Calculated properties

At the SevenNet-0 (machine-learned potential) level, tetragonal Ir4CoAl5 intermetallic (#123) shows a volume per atom of 13.3 Å^3/atom.
At the MACE-MPA-0 (machine-learned potential) level, LiAgC2 (P-6m2) (-1.5% biaxial strain in the (0001) plane) shows a volume per atom of 17.4 Å^3/atom.
At the HSE level, monoclinic Al2 As3 B4 P1 Sb2 (#8) shows a volume per atom of 17.7 Å^3/atom.
According to vdW-DF3-opt1, tetragonal Mo2 N1 O5 Sr2 (#123) has a volume per atom of 12.4 Å^3/atom.
According to HSE06+D3, orthorhombic Se2 Si1 (#72) ([100] axis strained uniaxially by +0.75%) has a volume per atom of 30.0 Å^3/atom. In experiments on unstrained Se2 Si1 (Ibam), the volume is 28.28 Å³/atom (diffraction).
At the rev-vdW-DF2 level, NS2 (Im-3) shows a volume per atom of 20.2 Å^3/atom.
According to GGA-PBEsol, tetragonal Au4Ag5 intermetallic (#139) has a volume per atom of 16.7 Å^3/atom.
At the SevenNet-l3i5 (machine-learned potential) level, SrLa2RuO6 (R-3) shows a volume per atom of 15.4 Å^3/atom.